| Formula | Space group | System | Method | Remark | Highest optical phonon frequency at Γ [cm^-1] | measured |
|---|---|---|---|---|---|---|
| trigonal SrAs2O6 | P-31m | - | PET-OMat-S (machine-learned potential) | without LO-TO splitting | 709 | - |
| Cu2MgSiO4 | P-3m1 | - | MACE-MPA-0 (machine-learned potential) | without LO-TO splitting | 732 | - |
| D022 TiAl3 | I4/mmm | - | DFT (PBE) | without LO-TO splitting | 342 | - |
| ordered InSe0.5S0.5 | - | freestanding sheet, -1.2% biaxial strain in its plane | PET-OMat-S (machine-learned potential) | without LO-TO splitting | 267 | - |
| cubic BaZrO3 | - | at 9 GPa | SevenNet-0 (machine-learned potential) | without LO-TO splitting | 541 | BaZrO3 (cubic perovskite, Pm-3m) at ambient pressure: highest zone-centre phonon 516 cm⁻¹ (single crystal, infrared reflectivity with Kramers-Kronig analysis) |
| CuAl | P-6m2 | -1.5% uniaxial strain along [0001] | DFT-LDA | without LO-TO splitting | 333 | - |
| orthorhombic TiW | Cmmm | +3.6% shear strain between [010] and [100] | PET-MAD-S 1.6 (machine-learned potential) | without LO-TO splitting | 227 | - |
| tetragonal Sr2MgMoO6 | - | -2.4% uniaxial strain along [100] | DFT (PBEsol) | without LO-TO splitting | 815 | - |
| monoclinic Sc2InGa3N6 | Cm | - | DFT (PBE) | without LO-TO splitting | 642 | - |
| C40 CrSi2 | P6222 | - | DFT (PBEsol) | without LO-TO splitting | 483 | highest zone-centre phonon 456 cm⁻¹ (the highest Raman-active mode, at 295 K, by Raman spectroscopy, on a single crystal) |
| Au2In3Bi | R3m | - | PET-OMAD-S (machine-learned potential) | without LO-TO splitting | 125 | - |
| vacancy-ordered double perovskite Cs2TeI6 | - | +2% uniaxial strain along [111] | DFT (PBEsol) | without LO-TO splitting | 163 | - |
| nickeline (NiAs) | - | -3% biaxial strain in the (0001) plane | MACE-MPA-0 (machine-learned potential) | without LO-TO splitting | 252 | - |
| hexagonal-diamond Ge | - | +1% uniaxial strain along [11-20], other dimensions held | Tersoff (force field) | without LO-TO splitting | 327 | unstrained Ge (4-layer polytype, P63/mmc): highest zone-centre phonon 299 cm⁻¹ (powder, Raman) |
| MgAgAs-type LuAuSn | - | at 1 GPa | DFT (r2SCAN) | without LO-TO splitting | 145 | - |
| tetragonal HgCl | I4/mmm | - | r²SCAN+D3(BJ) | without LO-TO splitting | 266 | highest zone-centre phonon 270 cm⁻¹ (A1g symmetric Hg-Cl stretch, Raman) |